{"compound": "V2TaSi2", "space_group": "P4/mbm", "method": "HSE06", "remark": "doubtful: it includes the strain energy of another functional's geometry", "enthalpy of formation [eV/atom]": -0.61}
{"compound": "Hf2ZrTaN4", "space_group": "P3m1", "method": "HSE06", "electronic density of states near the Fermi level (within about 0.2 eV) [states/eV per atom]": 0.294}
{"compound": "triclinic ordered MnAs3.5P0.5", "space_group": "P1", "method": "SevenNet-l3i5 (machine-learned potential)", "highest phonon frequency at q = 0 for the cell used in the calculation [cm^-1]": 383.4}
{"compound": "monoclinic silver metaborate", "space_group": "Cc", "method": "PBEsol", "enthalpy of formation [eV/atom]": -1.50}
{"compound": "orthorhombic Mg5S3SeTe", "space_group": "Imm2", "method": "PBEsol", "remark": "doubtful", "direction-averaged hole mass m_h (harmonic mean) [m_e]": 0.635}
{"compound": "Cs3TaS2Se2", "space_group": "Fmm2", "method": "PBEsol", "lowest optical phonon frequency at Γ (imaginary shown as negative) [cm^-1]": 34.74}
{"compound": "orthorhombic VMgNaO4", "space_group": "Cmcm", "method": "r2SCAN", "remark": "doubtful", "electron effective mass m* [m_e]": 5.73}
{"compound": "orthorhombic magnesium orthogermanate", "space_group": "Imma", "method": "rigid-ion Morse (force field)", "compression modulus [GPa]": 162, "measured": "Mg2GeO4 (Pnma): bulk modulus 124.6 GPa (powder, synchrotron XRD in a diamond-anvil cell)"}